DFT results

HSE06 hybrid DFT run on orthorhombic KO6ScZr2 [Imm2] finished: calculated VBM–CBM gap = 5.31 eV
DD-r2SCANH run on rhombohedral cadmium cyanamide [R-3m] finished: calculated VBM–CBM gap = 4.55 eV
r2SCAN+D3(BJ) run on rhombohedral lanthanum scandate [R3c], cell parameters taken from YScO3 finished: calculated VBM–CBM gap = 4.85 eV [lab value: unstrained LaScO3 (Pnma): band gap 6.0 eV (onset of optical conductivity)]
AM05 run on rhombohedral Bi2FeLa6Ru [R3m] finished: calculated VBM–CBM gap = 0.00 eV
HSE06 hybrid DFT run on orthorhombic Ag4Cd [Immm], cell parameters taken from Ag4Zn finished: calculated VBM–CBM gap = 0.00 eV
DD-PBE0 run on cubic IrLiSnZr [F-43m] finished: calculated VBM–CBM gap = 1.83 eV
r2SCAN meta-GGA run on tetragonal Ni2Si2Zr [I4/mmm], (110) biaxial strain, ε = -0.75% finished: calculated VBM–CBM gap = 0.00 eV
HISS run on cubic ordered CoGa0.5Al0.5 [Fm-3m] finished: calculated VBM–CBM gap = 0.00 eV
HSE06 hybrid DFT run on tetragonal MgPScY2 [P4/mmm] finished: calculated VBM–CBM gap = 0.00 eV
r2SCAN meta-GGA run on tetragonal Al4GaPt [P4/mmm] finished: calculated VBM–CBM gap = 0.00 eV
r2SCAN meta-GGA run on rhombohedral Hf3N3Nb [R3m] finished: calculated VBM–CBM gap = 0.00 eV
HISS run on In5NP4 [R3m], +1.5% uniaxial strain along [0001] finished: calculated VBM–CBM gap = 0.18 eV